| Crystal | Symmetry | Theory | Remark | Result | measured |
|---|---|---|---|---|---|
| Na8IrPtO8 | P4/m | SevenNet-0 (machine-learned potential) | - | shear modulus (Hill average) 11.24 GPa; Young's modulus (Hill average) 29.76 GPa; highest zone-centre vibration of the computed cell 655.2 cm⁻¹; energy of mixing from Na4IrO4 and Na4PtO4 in the I4/m structure -3.406 meV/atom | - |
| Pt3Au2Ag | Amm2 | PET-OMAD-S (machine-learned potential) | - | shear modulus (Hill average) 50.95 GPa; Young's modulus (Hill average) 141.6 GPa | - |
| Rh3Co2Ni | R32 | SevenNet-0 (machine-learned potential) | - | shear modulus (Hill average) 63.10 GPa; Young's modulus (Hill average) 168.6 GPa; highest zone-centre vibration of the computed cell 269.2 cm⁻¹; energy of mixing from RhCo and RhNi in the P-6m2 structure 7.832 meV/atom | - |
| NaLi3I4 | Pm-3m | SevenNet-0 (machine-learned potential) | - | shear modulus (Hill average) 8.29 GPa; Young's modulus (Hill average) 21.31 GPa; highest zone-centre vibration of the computed cell 145.3 cm⁻¹; energy of mixing from NaI and LiI in the Fm-3m structure 16.60 meV/atom; Poisson's ratio (Hill average) 0.286; longitudinal speed of sound in a polycrystal 2.658 km/s | - |
| NaCl-type SnTe | - | PET-MAD-S 1.6 (machine-learned potential) | - | shear modulus (Hill average) 20.17 GPa; Young's modulus (Hill average) 51.35 GPa; elastic constant C11 100.4 GPa; elastic constant C12 6.26 GPa; elastic constant C44 10.50 GPa; Poisson's ratio (Hill average) 0.273 | shear modulus 20.8 GPa (isotropic average of measured elastic constants), Young's modulus 51.2 GPa (ultrasonic pulse echo), C11 112.5 GPa (298 K), C12 7.5 GPa (298 K), C44 11.72 GPa (298 K), Poisson's ratio 0.267 (isotropic average of measured elastic constants) |
| Ba2MnO3 | C2/c | rigid-ion Morse (force field) | not the ground state | shear modulus (Hill average) 27.30 GPa; Young's modulus (Hill average) 71.13 GPa; Poisson's ratio (Hill average) 0.303; longitudinal speed of sound in a polycrystal 4.109 km/s; transverse speed of sound in a polycrystal 2.186 km/s; elastic Debye temperature 276.0 K | - |
| TbYAl8 | Imm2 | PET-OMat-S (machine-learned potential) | - | shear modulus (Hill average) 47.14 GPa; Young's modulus (Hill average) 116.9 GPa; highest zone-centre vibration of the computed cell 359.0 cm⁻¹; energy of mixing from TbAl4 and YAl4 in the Imma structure -0.007 meV/atom | - |
| InGa2AlO6 | R3 | MACE-MPA-0 (machine-learned potential) | - | shear modulus (Hill average) 82.63 GPa; Young's modulus (Hill average) 215.9 GPa; elastic constant C11 332.0 GPa; elastic constant C12 152.4 GPa; elastic constant C13 108.4 GPa; elastic constant C33 285.4 GPa | - |
| Fe3Ni3O8 | R-3m | CHGNet 0.3.0 (machine-learned potential) | - | shear modulus (Hill average) 31.49 GPa; Young's modulus (Hill average) 84.91 GPa; elastic constant C11 145.3 GPa; elastic constant C12 71.46 GPa; elastic constant C13 65.21 GPa; elastic constant C33 145.9 GPa | - |
| InGa3AlPAs4 | Cm | PET-OMat-S (machine-learned potential) | - | shear modulus (Hill average) 35.91 GPa; Young's modulus (Hill average) 89.94 GPa; highest zone-centre vibration of the computed cell 380.8 cm⁻¹; energy of mixing from Ga4AlPAs4 and In4AlPAs4 in the Imm2 structure 8.413 meV/atom; Poisson's ratio (Hill average) 0.252; Vickers hardness (empirical estimate) 5.423 GPa | - |
| Ta4N4SeS3 | I4mm | PET-OMat-S (machine-learned potential) | - | shear modulus (Hill average) 82.46 GPa; Young's modulus (Hill average) 216.6 GPa; highest zone-centre vibration of the computed cell 737.6 cm⁻¹; energy of mixing from TaNS and TaNSe in the P4/nmm structure 8.369 meV/atom; Poisson's ratio (Hill average) 0.313; longitudinal speed of sound in a polycrystal 5.512 km/s | - |
| VNiSi | F-43m | PET-OMat-S (machine-learned potential) | - | shear modulus (Hill average) 72.45 GPa; Young's modulus (Hill average) 188.5 GPa; elastic constant C11 237.8 GPa; elastic constant C12 118.1 GPa; elastic constant C44 82.33 GPa | - |
| NbSiC2 | Cm | MACE-MPA-0 (machine-learned potential) | - | shear modulus (Hill average) 57.96 GPa; Young's modulus (Hill average) 154.0 GPa; highest zone-centre vibration of the computed cell 564.2 cm⁻¹ | - |
| In4As2PSb | P-42m | DFT-r2SCAN | - | shear modulus (Hill average) 26.95 GPa; Young's modulus (Hill average) 69.35 GPa; energy of mixing from In4P3Sb and In4As3Sb in the P-43m structure 2.393 meV/atom; Poisson's ratio (Hill average) 0.286; Vickers hardness (empirical estimate) 4.070 GPa; longitudinal speed of sound in a polycrystal 4.091 km/s | - |
| rock-salt GaAs | Fm-3m | GFN1-xTB (tight binding) | - | shear modulus (Hill average) 24.63 GPa; Young's modulus (Hill average) 66.12 GPa; elastic constant C11 130.8 GPa; elastic constant C12 39.51 GPa; elastic constant C44 15.87 GPa | GaAs (F-43m): shear modulus 46.6 GPa, Young's modulus 119 GPa (single crystal) |
| HfZr3CN3 | Amm2 | PET-MAD-S 1.6 (machine-learned potential) | - | shear modulus (Hill average) 149.7 GPa; Young's modulus (Hill average) 364.8 GPa; highest zone-centre vibration of the computed cell 580.2 cm⁻¹; energy of mixing from HfZr3N4 and HfZr3C4 in the Cmmm structure -49.37 meV/atom | - |